DFT (LDA) predicts that SnMgO2 in P4/nmm has a formation energy of -1.9 eV/atom.
PET-OMat-S (machine-learned potential) gives CeBaO2F2 in R3m (ε_biax = +0.5% in the (10-10) plane) an energy relative to the unstrained cell of 0.244 meV/atom and a mean in-plane stress, positive in tension of 0.458 GPa.
DFT-PBEsol gives FeB-type NiY (ε_biax = +0.75% in the (100) plane) a lattice constant a of 6.973 Å, a lattice constant b of 4.097 Å, a lattice constant c of 5.439 Å, a density of 6.309 g/cm³, a mean distance to the nearest neighbour of 2.671 Å and a shortest distance from Ni to its first shell of neighbours of 2.498 Å. In the lab, NiY (Pnma) shows a = 7.12 Å (single crystal, single-crystal rotation and Weissenberg X-ray photographs, on the paper's own axes).
DFT-PBE gives MoW2O9 in Cmmm (ε_biax = +1% in the (001) plane) (remark: doubtful: the gap is so narrow that the bands may be inverted) a mean electron effective mass of 0.24 m_e.
DFT-PBEsol predicts that InB2N2P in Cm has a volume of 15 Å³/atom.
PBE+D3(BJ) predicts that SnSbF in P-6m2 (at 2 GPa) has a change in volume of -2.755 %.
PET-OMat-S (machine-learned potential) gives Ni4Pt2Fe in R-3m a volume of 12 Å³/atom.
DFT (LDA) predicts that rutile MgF2 (ε_biax = +0.5% in the (001) plane) has a computed smallest direct gap of 6.694 eV. Measurements on unstrained MgF2 (P42/mnm) find an optical gap of 11.8 eV (single crystal).
PET-OMat-S (machine-learned potential) gives GaIn3As2Sb2 in Cm ((010) biaxial strain, ε_∥ = +2.4%, ε_⊥ = 0) an energy relative to the unstrained cell of 11.11 meV/atom and a mean in-plane stress, positive in tension of 2.240 GPa.
DFT-PBEsol gives Al3Rh in P4/mmm a volume of 15 Å³/atom.
SevenNet-l3i5 (machine-learned potential) predicts that ZnGeN2 in R3m (+2.25% shear strain between [11-20] and [1-100]) (remark: without LO-TO splitting) has a highest zone-center phonon frequency of 755 cm-1. Measurements on unstrained ZnGeN2 (Pna21) find a highest zone-centre phonon of 785.9 cm⁻¹ (single crystal, polarized micro-Raman).
HSE06@PBE gives rhombohedral GeTe (+1.2% [0001] uniaxial strain) (remark: doubtful: the step to a band edge, which was taken from another method's bands, may not hold here) a computed smallest direct gap of 0.823 eV.